Calculated properties

With DFT (PBEsol), we obtain for B2 ScRh (Pm-3m) a volume of 16.2 Å³ per atom. In experiments on it, the volume is 16.45 Å³/atom (diffraction).
With MS2, we obtain for CuHg(SeO3)2 (P2_1/c, #14) a volume of 14.9 Å³ per atom. When it is measured, the volume is 14.51 Å³/atom (293 K, diffraction).
With LAK, we obtain for CsGdZnTe3 (Cmcm, #63) a formation energy of -1.23 eV per atom.
With rev-vdW-DF2, we obtain for B2 NiGa a volume of 12.2 Å³ per atom. Experimentally, it has a volume of 12.02 Å³/atom (diffraction).